Calculated properties

At the r2SCAN meta-GGA level, tetragonal cesium zinc arsenide CsZn4As3 (No. 123) shows a density of 5.51 g/cm³ and an energy above competing phases of -50 meV/atom.
At the r2SCAN meta-GGA level, monoclinic AlZn6CuTe2S6 (No. 8) shows a calculated least direct gap of 1.92 eV.
According to the study of a defect (r2SCAN, against HSE06's band edges), an interstitial Ru atom in tetragonal Ca2Ge7O16 (No. 117) has a defect's formation energy in mid-gap, under the growth that favours it of 2.48 eV and a mid-gap cost of interstitial Ru from its element of 2.48 eV.
According to r2SCAN meta-GGA, the (100) face of tetragonal manganese cobalt germanide MnCo4Ge6 (No. 121) has a surface energy of 1.31 J/m².
At the the study of adsorption in HSE06+D4 (starting from r2SCAN+rVV10's structures) level, the (111) surface of Mg2ZrTiN4 (P2/m) (slab: large) shows an adsorption energy of CO by HSE06+D4 of -1.02 eV.
At the DFT (PBEsol) level, orthorhombic cesium scandium oxide CsSc3O5 (No. 47) shows a bulk modulus of 87 GPa.
According to r2SCAN meta-GGA, Ba2OsO6 (Fm-3m) has a shear modulus of 26 GPa and a Young's modulus of 69 GPa.
According to RPBE, the (110) face of half-Heusler NiMgSb (No. 216) has an adsorption energy of H by RPBE of -0.38 eV.
According to r2SCAN+rVV10, Mg4TeSe3 (R3m) has a formation energy of -1.32 eV per atom.
According to HSE06 hybrid DFT, NaCaPO4 (Pnma) has a calculated least direct gap of 6.58 eV.
At the HSE06 hybrid DFT level, Ca4(CN2)N2 (P2/m) shows a calculated least direct gap of 2.72 eV, a density of 2.64 g/cm³ and an energy above competing phases of 19 meV/atom.
At the r2SCAN meta-GGA level, tetragonal LaAsO4 (No. 141) shows a volume of 15.0 Å³ per atom.
At the r2SCAN meta-GGA level, the (118) surface of CaPd9Hg2 (I4/mmm) shows a surface energy of 1.24 J/m².
At the r2SCAN meta-GGA level, triclinic Mg2S2Cl3 (No. 2) shows a formation energy of -1.55 eV per atom.
At the r2SCAN meta-GGA level, trigonal Zr6C5Sb2 (No. 164) shows a volume of 16.9 Å³ per atom.
According to the study of a defect (r2SCAN, against HSE06's band edges), B on the Si site in tetragonal InNaSi2P4 (No. 82) has a defect's formation energy in mid-gap, under the growth that favours it of 1.05 eV.
According to r2SCAN+U, orthorhombic potassium manganese oxide KMnO2 (No. 63) has a largest atomic moment of 3.19 μB, a magnetisation of 0.00 T and a lead of parallel spins over the best other order of -53 meV per magnetic atom.
According to r2SCAN meta-GGA, trigonal Ti3B4O6N4 (No. 149) has a density of 3.00 g/cm³, an energy above competing phases of 103 meV/atom and a cohesive energy of 6.70 eV/atom.
At the DFT (PBEsol) level, cubic intermetallic ThMo2 (No. 227) shows a density of 11.75 g/cm³, an energy above competing phases of 137 meV/atom and a states at Fermi level of 0.79 per eV per atom.
According to r2SCAN meta-GGA, rhombohedral TaLiTeO6 (No. 146) has a shear modulus of 109 GPa and a Young's modulus of 253 GPa.
According to r2SCAN meta-GGA, the (011) face of orthorhombic erbium cobalt silicide ErCo3Si2 (No. 74) (non-spin-polarized) has a surface energy of 2.60 J/m².
At the r2SCAN+rVV10 level, monoclinic cesium bismuth oxide Cs4Bi2O5 (No. 11) shows a shear modulus of 8 GPa and a Young's modulus of 22 GPa.
According to r2SCAN meta-GGA, the (101) face of orthorhombic intermetallic HfGa (No. 63) has a work function of 4.67 eV.
According to r2SCAN meta-GGA, Ni3Ti-type Pd3Hf has a density of 13.13 g/cm³, an energy above competing phases of -121 meV/atom, a cohesive energy of 5.57 eV/atom and a states at Fermi level of 0.15 per eV per atom.
According to DFT (PBEsol), monoclinic Sn3Ta3Ti9C8As3 (No. 6) has a magnetic moment of 0.00 μB per atom.
At the r2SCAN meta-GGA level, the (111) face of tetragonal ordered Mg0.5Cd0.5S (No. 122) shows a surface energy of 0.54 J/m².
At the r2SCAN+rVV10 level, orthorhombic ordered CoTeBr0.5Cl0.5 (No. 25) shows a volume of 22.3 Å³ per atom.
According to r2SCAN meta-GGA, orthorhombic nickel platinum gold boride Ni3Pt6AuB (No. 63) has a density of 16.89 g/cm³, a cohesive energy of 5.28 eV/atom and a states at Fermi level of 0.691 per eV per atom.
According to r2SCAN meta-GGA, monoclinic In2SeS2 (No. 8) has a volume of 25.4 Å³ per atom.
According to HSE06 hybrid DFT, orthorhombic bismuth oxide BiO2 (No. 52) has a calculated least direct gap of 2.36 eV, a density of 9.01 g/cm³ and an energy above competing phases of 25 meV/atom. Measurements on BiO2 (C2/c) find an optical gap of 2.0 eV (at an unstated temperature).
According to r2SCAN meta-GGA, the (0001) surface of Sr13Ca27Al2P28 (P3) has a surface energy of 0.56 J/m².
According to r2SCAN+rVV10, the (021) face of orthorhombic actinium iodide AcI3 (No. 63) has a surface energy of 0.20 J/m².